[DFT-r2SCAN] InBNSb (P3m1, #156), (11-20) facet, d_slab = 3.6 Å: ionization energy = 4.65 eV
[DFT-PBEsol] Ir₃Al (Pm-3m, #221), neutral Al-site vacancy (VAl), 32-atom simulation cell: density of electronic states g(E) within roughly 0.4 eV on either side of the Fermi level = 0.936 states/eV per atom
[PBE+D3(BJ)] NaPF₆ (sodium hexafluorophosphate) (Fm-3m, #225), (001) facet, d_slab = 11.7 Å: ionization energy = 9.33 eV
[SCAN] Ga₂AlN₂P (Cm, #8), Zn-for-Al substitution (ZnAl) (site 2 of 2), doped with 25% zinc (remark: doubtful: the cell isn't fully relaxed): computed E_gap (HOMO-LUMO) = 0.000 eV
[DFT-PBEsol] cubic barium tin oxide: computed bandgap energy = 0.78 eV [lab value: band gap = 3.17 eV (cubic perovskite, single crystal, 5 K, optical absorption)]
[PET-OMat-S (machine-learned potential)] InAl4P3As2 (R3m): Debye temperature from elastic constants = 400.8 K
[DFT-PBE] ordered AlP₀.₇₅As₀.₂₅ (R3m, #160): unit-cell parameter a = 3.932 Å, lattice parameter c = 38.53 Å, density = 2.663 g/cm3, mean nearest-neighbour (NN) spacing = 2.393 Å, minimum distance between any two atoms = 2.383 Å
[DFT-PBE] Cu2Sb-type manganese aluminum germanide (P4/nmm, #129), (100) facet, d_slab = 5.8 Å: mean nearest-neighbour (NN) spacing = 2.518 Å, separation of the film's two opposite outermost atomic planes = 4.250 Å, minimum distance between any two atoms = 2.473 Å
[rSCAN] HfSSe (P3m1, #156), nanosheet, 3-layer (remark: doubtful): conduction band minimum below the vacuum level = 5.11 eV
[DFT (LDA)] CoNiCu₂Al₆ (P3m1, #156), (11-20) facet, d_slab = 6.1 Å: work function Φ = 4.72 eV
[PBE+D3(BJ)] Sn₃S₂Se₄ (R3, #146), nanosheet, 2-layer (remark: doubtful): conduction band minimum below the vacuum level = 5.39 eV
[DFT-r2SCAN] orthorhombic palladium monogermanide, (010) facet, d_slab = 3.6 Å: density of electronic states g(E) within roughly 0.4 eV on either side of the Fermi level = 0.488 states/eV per atom
[LAK] IrWO5 (Amm2): density of electronic states g(E) within roughly 0.4 eV on either side of the Fermi level = 0.255 states/eV per atom
[rVV10] NbWSe₄ (P-6m2, #187), Fe-for-W substitution (FeW), substitution level 1/4: unit-cell parameter a = 3.435 Å, lattice parameter c = 12.90 Å, average bond length at the dopant site (6 nearest neighbors) = 2.514 Å, change in average atomic volume = -0.722 %
[DFT-PBEsol] ordered LiZnAs₀.₇₅P₀.₂₅ (P-43m, #215): computed largest eigenvalue gap in the neighborhood of the Fermi level = 0.883 eV, computed E_gap (HOMO-LUMO) = 0.883 eV
[DFT (LDA)] MgCdZnO₃ (Imm2, #44), (100) facet, d_slab = 6.7 Å: ionization energy = 5.93 eV